BEEF-vdW gives ZrSiS (P4/nmm, tetragonal) (remark: the same as without the splitting, since it is a metal in BEEF-vdW) a frequency of the highest optical mode at Γ with LO–TO splitting of 340 cm-1.
HSE predicts that orthorhombic LaGaO$_3$ (Pnma, orthorhombic) has a volume of 11.8 Å^3/atom. In the lab, it shows a volume of 11.78 Å³/atom (diffraction).
r2SCAN with independent particles and r2SCAN's gap predicts that chalcopyrite-type ZnSiP$_2$ (with r2SCAN cell and atomic positions) has an ion-clamped dielectric constant of 9.77. Measurements on ZnSiP2 (I-42d) find an electronic permittivity of 9.26 (in the basal plane, 300 K, infrared reflectivity).
HSE predicts that Li$_2$SiO$_3$ (Cmc2$_1$, orthorhombic) has a volume of 9.8 Å^3/atom. Measurements on Li2SiO3 (Cmc21) find a volume of 9.83 Å³/atom (298 K, diffraction).
revPBE gives spinel CdIn$_2$O$_4$ a volume of 14.8 Å^3/atom. In experiments on CdIn2O4 (Fd-3m), the volume is 13.75 Å³/atom (diffraction).
revPBE predicts that zinc-blende ZnSe (F-43m) has a volume of 24.2 Å^3/atom. Measurements on ZnSe (F-43m) find a volume of 22.76 Å³/atom (diffraction).
r2SCAN+D3 gives Hg$_7$InS$_6$Cl$_5$ (P$\bar{1}$, triclinic) a formation energy of -0.62 eV/atom.
LAK predicts that Tm2CdS4 (Fd-3m) has a unit-cell edge length a of 11.219 Å. When it is measured, a = 11.1 Å (spinel).
HSE gives Cs$_3$Sb$_2$Br$_9$ (P$\bar{3}$m1, trigonal) (after r2SCAN+rVV10 structural relaxation) a calculated E$_g$ (direct) of 2.38 eV. When it is measured, the optical gap is 2.3 eV (powder).
BLYP predicts that Ta$_4$AlC$_3$ (P6$_3$/mmc, hexagonal) has a unit-cell edge length a of 3.178 Å and a cell parameter along the c axis of 24.380 Å. Experiment gives it a = 3.09, c = 23.7 Å (β).
HISS predicts that kamiokite (Fe$_2$Mo$_3$O$_8$) (using the r2SCAN+U-optimized structure) has a calculated E$_g$ (direct) of 3.01 eV. Experiment gives it a band gap of 1.0 eV (polar hexagonal A2Mo3O8 (kamiokite type), single crystal, optical transmittance).
GGA-PBE predicts that inverse spinel Fe$_2$TiO$_4$ (Imma, orthorhombic) has a unit-cell edge length a of 5.865 Å, a b lattice parameter of 6.025 Å and a cell parameter along the c axis of 8.570 Å.
BEEF-vdW gives half-Heusler LuPtBi a formation energy of -0.90 eV/atom.
r2SCAN-L gives CdSiP$_2$ chalcopyrite a calculated E$_g$ (direct) of 1.56 eV. Experimentally, it has a smallest direct gap of 2.71 eV (300 K, reflectance spectra).
r²SCAN gives Ba$_2$ZnV$_2$O$_8$ (P2$_1$/c, monoclinic) a formation energy of -2.85 eV/atom.
PBE0 predicts that Ba2B6O9(OH)4 (P21) has a formation energy of -2.37 eV/atom.
r2SCAN0 predicts that hcp Re (P6$_3$/mmc, hexagonal) has an incompressibility of 425 GPa. As measured, it has a bulk modulus of 370 GPa.
r2SCAN+D3 gives Ag$_6$Mo$_{10}$O$_{33}$ (P$\bar{1}$, triclinic) an ion-clamped dielectric constant of 5.10.
BEEF-vdW, with its ensemble's spread gives C15 LuIr$_2$ a formation energy of -0.78 eV/atom.
r2SCAN+rVV10 gives C15 LaRh2 (Fd-3m) a formation energy of -0.73 eV/atom.
r2SCAN+D4 gives α-Bi$_2$Te$_3$ (remark: without LO-TO splitting) a highest Γ-point phonon frequency of 145 cm-1. In experiments on it, the highest zone-centre phonon is 134 cm⁻¹ (tetradymite, Raman spectroscopy).
PBE+D3 gives ε-CoSi a volume of 10.5 Å^3/atom.
vdW-DF2 predicts that α-quartz GeO$_2$ (P3$_1$21, trigonal) has a formation energy of -1.63 eV/atom. Experimentally, GeO2 (P3121) has a formation enthalpy of -131.7 kcal/mol (quartz type).
r2SCAN+rVV10 gives tetragonal Mn$_2$B (I4/mcm, tetragonal) a volume of 9.1 Å^3/atom. As measured, it has a volume of 9.29 Å³/atom (diffraction).